DFT results

formula & symmetry & case & experiment & method & remark & result \\
\hline
Nb3WSe8 & Imm2 & - & - & DFT-PBE & - & theoretical VBM–CBM gap 0.00 eV \\
YScInN3 & P3m1 & - & - & DFT-PBE & - & G_H 95.89 GPa; E_Hill 242.1 GPa; c11 328.2 GPa; c12 102.7 GPa; c13 85.02 GPa \\
WMoS2Se2 & - & freestanding sheet & - & GFN1-xTB (tight binding) & - & lowest optical phonon frequency at Γ (imaginary shown as negative) 98.30 cm⁻¹ \\
Pb10S9Se & C2/m & - & - & r2SCAN+rVV10 & doubtful & m_h* (harmonic average over directions) 0.147 m_e \\
Sc6InAlN8 & Pmmm & -1.5% uniaxial strain along [100] & - & PET-OMat-S+D3(BJ) (machine-learned potential) & - & volume 11.0 A^3/atom \\
VTiO3 & Pm-3m & at 4 GPa & - & DFT-PBEsol & without LO-TO splitting & highest-frequency Γ mode without LO–TO splitting 686 cm⁻¹ \\
LiNbO3-type ZnTiO3 & R3c & - & - & DFT-PBEsol & - & volume 10.2 A^3/atom \\
TaWO5 & Pmma & on the lattice of RuWO5 & - & DFT-PBE & - & mean NN distance 1.898 Å; average nearest-neighbor distance at the 6-coordinate Ta site 1.952 Å \\
Ga3B3N5As & P3m1 & - & - & rev-vdW-DF2 & - & lattice parameter a 2.814 Å; unit cell dimension c 17.75 Å; ρ_calc 5.273 g/cm^3; mean NN distance 1.750 Å \\
Ga7InP8 & P3m1 & - & - & RPBE & - & volume 22.4 A^3/atom \\
Rb4TiPtCl12 & P-3m1 & - & - & PET-MAD-S 1.6+D3(BJ) (machine-learned potential) & - & bulk elastic modulus 17 GPa \\
TiO2 & P3_221 & - & TiO2 (phase not stated): band gap 3.2 eV (pure) & DFT-r2SCAN & - & theoretical VBM–CBM gap 3.75 eV \\
CuGaS2 & P3m1 & -2% biaxial strain in the (0001) plane & - & DFT-PBEsol & doubtful & mean NN distance 2.234 Å; shortest bond length from S to its first coordination sphere 2.219 Å \\
ZrTiO4 & Cmmm & -1.6% biaxial strain in the (100) plane & unstrained ZrTiO4 (alloy, Pbcn): highest zone-centre phonon 799 cm⁻¹ (Raman spectroscopy) & rigid-ion Morse (force field) & without LO-TO splitting & highest-frequency Γ mode without LO–TO splitting 950 cm⁻¹ \\
ZrZn2In & P4/mmm & - & - & MACE-MPA-0 (machine-learned potential) & - & volume 18.4 A^3/atom \\
Eu2Mn12P7 & P-6 & - & - & PBE+U & - & volume 13.2 A^3/atom \\
Rb3Cr2O2F7 & C2/c & - & - & DFT-r2SCAN & - & net magnetic moment μ 0.29 μ_B/atom \\
NbMoN2 & P-6m2 & -1% biaxial strain in the (0001) plane & - & DFT-PBEsol & - & ε_⊥ (normal to the (0001) plane) 0.711 % \\
Cd5PbS5Se & P3m1 & at 0.5 GPa & - & DFT-r2SCAN & - & m_h* (harmonic average over directions) 0.453 m_e \\
YAlN2 & P3m1 & - & - & DFT-PBE & without LO-TO splitting & highest-frequency Γ mode without LO–TO splitting 692 cm⁻¹ \\
TiSi4C5 & R3m & - & - & GFN1-xTB (tight binding) & - & theoretical VBM–CBM gap 0.46 eV \\
zinc-blende CdTe & F-43m & - & electron mass 0.11 m_e (zincblende, 300 K) & DFT-PBE & - & electron effective mass 0.05 m_e \\
Sr2NbTiO6 & I4/m & - & - & optB88-vdW & - & mean density of states in a window of roughly ±0.2 eV centred on E_F 0.217 states/eV per atom \\
ZrV2N3 & I4/mmm & - & - & SevenNet-0 (machine-learned potential) & - & lowest optical phonon frequency at Γ (imaginary shown as negative) 69.35 cm⁻¹ \\
NaLiTe2 & P63/mmc & - & - & DFT (LDA) & without LO-TO splitting & highest-frequency Γ mode without LO–TO splitting 237 cm⁻¹ \\
PdNi3Si4 & Pm & +1% uniaxial strain along [100] & - & DFT-PBE & - & longest Ni–neighbour distance in the first coordination sphere 2.798 Å; average lateral strain -0.307 % \\
CdZn2O3 & I-4m2 & - & - & HSE06@PBE & - & theoretical VBM–CBM gap 1.65 eV \\
HfZrO4 & P-4m2 & - & - & DFT-r2SCAN & doubtful: it includes the strain energy of another functional's geometry & ΔE_f -3.75 eV atom⁻¹ \\
In4AlBAs6 & C222 & - & - & DFT-PBE & - & volume 25.3 A^3/atom \\
MoRh3 & Pm-3m & on the lattice of NbRh3 & - & DFT-PBEsol & - & mean density of states in a window of roughly ±0.2 eV centred on E_F 0.964 states/eV per atom; avg. Fermi velocity v_F 3.786 10⁵ m/s; G_H 154.3 GPa; E_Hill 387.5 GPa; c11 426.1 GPa; c12 183.8 GPa \\
CaZnCl4 & - & freestanding sheet & - & DFT-PBE & - & electron affinity χ 3.75 eV \\
Cd3SeTe2 & P3m1 & -1.2% uniaxial strain along [0001] & - & DFT-PBEsol & - & volume 32.1 A^3/atom \\